Simulation summary

When CrRu5Si4 (chromium ruthenium silicide) in P4/mmm is calculated with r2SCAN (remark: not the ground state), the length of lattice vector a is 2.914 Å, the cell parameter along the c axis is 14.80 Å, the density ρ is 8.849 g/cc and the mean nearest-neighbour distance is 2.506 Å.
When epsilon-Bi2O3 in Pccn ([100] axis strained uniaxially by +2%) is calculated with r2SCAN (remark: doubtful: two programs disagree under PBEsol), the length of lattice vector a is 5.186 Å. As measured, Bi2O3 (Pccn) has a = 4.955, b = 12.73, c = 5.585 Å (293 K, diffraction, on the paper's own axes).
When In3GaAs2Sb2 in Pmm2 (+3% biaxial strain in the (001) plane) is calculated with r2SCAN, the length of lattice vector a is 4.526 Å, the b lattice parameter is 4.547 Å, the cell parameter along the c axis is 12.07 Å, the density ρ is 5.400 g/cc, the mean nearest-neighbour distance is 2.697 Å and the distance from arsenic to the closest atom in its first coordination shell is 2.593 Å.
When SrAuAs (strontium gold arsenide) in P-6m2 (at 1.5 GPa) is calculated with r2SCAN, the length of lattice vector a is 4.457 Å, the cell parameter along the c axis is 12.69 Å, the density ρ is 8.201 g/cc, the mean nearest-neighbour distance is 2.818 Å, the distance from strontium to the closest atom in its first coordination shell is 3.303 Å and the longest center-to-vertex distance in the Sr coordination polyhedron is 3.368 Å.